compound; symmetry; case; method; remark; average volume per atom [Å³/atom]; expt.
Al3Pb; Pm-3m; -; PBE; -; 21.5; -
bcc sodium; -; +0.5% biaxial strain in the (110) plane; PBEsol; doubtful; 36.5; unstrained Na (Im-3m): volume 37.98 Å³/atom (78 K, diffraction)
cubic Si₅Sn₃; P4̄3m; -; PET-OMAD-S (machine-learned potential); -; 25.0; -
AlB2-type magnesium diboride; P6/mmm; -1% uniaxial strain along [11-20]; RPBE; -; 9.8; unstrained MgB2 (P6/mmm): volume 9.68 Å³/atom (diffraction)
tetragonal Cd₃SnTe₄; P4/mmm; -; PBE; -; 29.6; -
orthorhombic Ba₂Si (dibarium silicide); Pnma; -; PBEsol; -; 36.4; -
cubic KTaO₃ (potassium tantalate); Pm3̄m; -; r²SCAN+rVV10; -; 12.7; volume 12.69 Å³/atom (298 K, diffraction)
2H-silicon carbide; -; -1.2% uniaxial strain along [0001]; Vashishta (force field); -; 10.1; unstrained SiC (P63mc): volume 10.34 Å³/atom (diffraction)
AlB2-type tantalum diboride; -; -3% biaxial strain in the (11-20) plane; PBE; -; 8.8; unstrained TaB2 (P6/mmm): volume 8.98 Å³/atom (diffraction)
c-boron nitride; -; -4.5% biaxial strain in the (001) plane; PBEsol; -; 5.5; unstrained BN (F-43m): volume 5.91 Å³/atom (diffraction)
CaMg2As2; P-3m1; at 3 GPa; PET-OMat-S (machine-learned potential); -; 22.5; CaMg2As2 (P-3m1) at ambient pressure: volume 23.26 Å³/atom (diffraction)
ZrTaC2; P4/nmm; 2 + 2 superlattice; PBEsol; -; 11.8; -
β-cristobalite silica; I4̄2d; -; PBEsol; -; 15.1; SiO2 (P3221): volume 12.56 Å³/atom (diffraction)
antifluorite magnesium stannide; -; -; PET-OMAD-S (machine-learned potential); -; 25.5; volume 25.80 Å³/atom (diffraction)
zinc-blende beryllium sulfide; F4̄3m; +1.5% uniaxial strain along [111]; PBEsol; -; 14.3; -
zinc-blende aluminum arsenide; -; +2.25% uniaxial strain along [111]; PBEsol; -; 23.2; unstrained AlAs (F-43m): volume 22.67 Å³/atom (diffraction)